Simulation summary

Compound & Symmetry & Case & Method & Remark & Result & expt. \\
\hline
CsCl-type rubidium iodide & - & - & HSE06@PBE & - & computed E$_{g}$ 4.22 eV & RbI (rocksalt, Fm-3m): band gap 6.1 eV \\
TiO2 & P42/nmc & at 8 GPa & PBEsol+U & - & cell volume per atom 9.3 Å³/atom & TiO2 (P42/mnm) at ambient pressure: volume 10.39 Å³/atom (diffraction) \\
RuSi$_{2}$ & No. 225 & - & DFT-LDA & - & electronic density of states near the Fermi level (within about 0.2 eV) 0.751 states/eV per atom; mean carrier speed at the Fermi energy 5.523 10⁵ m/s & - \\
Ni$_{3}$PdSi$_{4}$ & No. 6 & - & DFT (PBEsol) & - & minimum optical phonon frequency ω$_{min}$ at the Γ point (imaginary modes negative) 134.1 cm^-1 & - \\
Fe$_{3}$InO$_{6}$ & No. 146 & - & PBEsol+U & - & net magnetic moment μ 0.50 μ_B/atom & - \\
SnGe & P63mc & +2.4% uniaxial strain along [0001] & GFN1-xTB (tight binding) & - & energy difference ΔE with respect to the unstrained lattice 4.646 meV/atom; longitudinal stress in uniaxial tension (+) or compression (−) 2.041 GPa & - \\
C$_{2}$InNb & No. 186 & - & RPBE & doubtful & electron effective mass m* 0.63 m₀ & - \\
AgH$_{4}$O$_{4}$Sb & No. 10 & - & MACE-MPA-0+D3(BJ) (machine-learned potential) & without LO-TO splitting & maximum zone-center phonon frequency (no LO-TO splitting) 3668 cm^-1 & - \\
Ge2Al2Te5 & P-3m1 & - & PW91 & doubtful & electronic density of states near the Fermi level (within about 0.2 eV) 0.127 states/eV per atom & - \\
SbGaAl6N8 & Pm & - & DFT (PBEsol) & - & formation enthalpy -1.02 eV/atom & - \\
cadmium metastannate & No. 155 & -3% biaxial strain in the (0001) plane & r2SCAN meta-GGA & without LO-TO splitting & maximum zone-center phonon frequency (no LO-TO splitting) 671 cm^-1 & - \\
AsBiGe$_{2}$Te$_{5}$ & No. 156 & P3m1 order with 30% unlike pairs & DFT (PBE) & doubtful: it includes the strain energy of another functional's geometry & energy difference ΔE with respect to the P3m1 arrangement having 20% dissimilar-atom pairs 5.064 meV/atom & - \\
3C-silicon carbide & No. 216 & +1% biaxial strain in the (001) plane & GFN1-xTB (tight binding) & without LO-TO splitting & maximum zone-center phonon frequency (no LO-TO splitting) 676 cm^-1 & unstrained SiC (3C (zinc blende), F-43m): highest zone-centre phonon 797.5 cm⁻¹ (292 K, FTIR reflectance) \\
tungsten diphosphide & No. 12 & - & PET-OMat-S (machine-learned potential) & - & cell volume per atom 14.9 Å³/atom & volume 14.60 Å³/atom (diffraction) \\
InBr & Cmcm & -1% uniaxial strain along [100] & DFT-LDA & - & computed E$_{g}$ 0.49 eV & InBr (Cmcm): band gap 2.13 eV (an indirect exciton gap, at 2 K, by wavelength-modulated absorption, on a single crystal) \\
HfSe$_{8}$Sn$_{2}$Zr & - & two-dimensional structure, on the lattice of HfZrSn2S8 & WC & - & computed minimum direct band gap 0.554 eV & - \\
MgCd2ZnS4 & P3m1 & P3m1 order with 10% unlike pairs & MACE-MPA-0 (machine-learned potential) & - & formation enthalpy -0.86 eV/atom & - \\
Fe$_{2}$Si$_{3}$ & No. 116 & - & TASK & - & computed E$_{g}$ 0.41 eV & - \\
Sn3Ge2SiN8 & Pm & +0.75% uniaxial strain along [100] & HSE06@PBE & - & computed E$_{g}$ 1.98 eV & - \\
Mo$_{3}$O$_{8}$W & No. 25 & - & rev-vdW-DF2 & - & electron effective mass m* 0.65 m₀ & - \\
CoNi4Si10 & C2/m & - & DFT (PBEsol) & - & electronic density of states near the Fermi level (within about 0.4 eV) 0.221 states/eV per atom & - \\
MgP$_{2}$Ru & No. 160 & at 3 GPa & PW91 & - & electronic density of states near the Fermi level (within about 0.2 eV) 0.839 states/eV per atom; mean carrier speed at the Fermi energy 3.466 10⁵ m/s & - \\
hexagonal zinc telluride & No. 186 & - & DFT (PBEsol) & - & cell volume per atom 27.9 Å³/atom & volume 27.59 Å³/atom (diffraction) \\
Mg3MnNi2 & Fd-3m & - & DFT (PBE) & - & formation enthalpy -0.15 eV/atom & - \\
niobium phosphide & No. 109 & - & DFT (PBEsol) & - & cell volume per atom 15.5 Å³/atom & - \\
La438 & No. 139 & -1% biaxial strain in the (100) plane & MACE-MPA-0 (machine-learned potential) & - & cell volume per atom 14.2 Å³/atom & unstrained La4Ni3O8 (I4/mmm): volume 13.72 Å³/atom (diffraction) \\
PbS$_{5}$Zn$_{4}$ & No. 119 & - & B3LYP & - & computed E$_{g}$ 2.31 eV & - \\
GeSi2 & C2/m & -1.5% uniaxial strain along [100] & SevenNet-l3i5 (machine-learned potential) & - & energy difference ΔE with respect to the unstrained lattice 1.605 meV/atom; longitudinal stress in uniaxial tension (+) or compression (−) -1.588 GPa & - \\
delafossite AgAlO2 & R-3m & - & DFT (PBE) & - & computed E$_{g}$ 1.42 eV & band gap 3.2 eV (3-layer polytype, powder, diffuse reflectance) \\
CuGaO$_{8}$W$_{2}$ & No. 3 & +0.5% biaxial strain in the (010) plane & DFT (PBE) & - & cell volume per atom 11.2 Å³/atom & - \\
LaAgO3 & Pm-3m & - & r2SCAN meta-GGA & - & lattice parameter along the a axis 4.060 Å; density 7.314 g cm⁻³; ⟨d$_{NN}$⟩ 2.198 Å; shortest Ag–neighbor distance in the first coordination shell 2.030 Å; maximum first-shell bond length around silver 2.030 Å & - \\
tetragonal K$_{2}$NaScF$_{6}$ & P4/mmm & (110) in-plane biaxial strain of +0.8% & PET-OMat-S (machine-learned potential) & - & energy difference ΔE with respect to the unstrained lattice 0.598 meV/atom; average in-plane stress (tensile positive) 0.725 GPa & - \\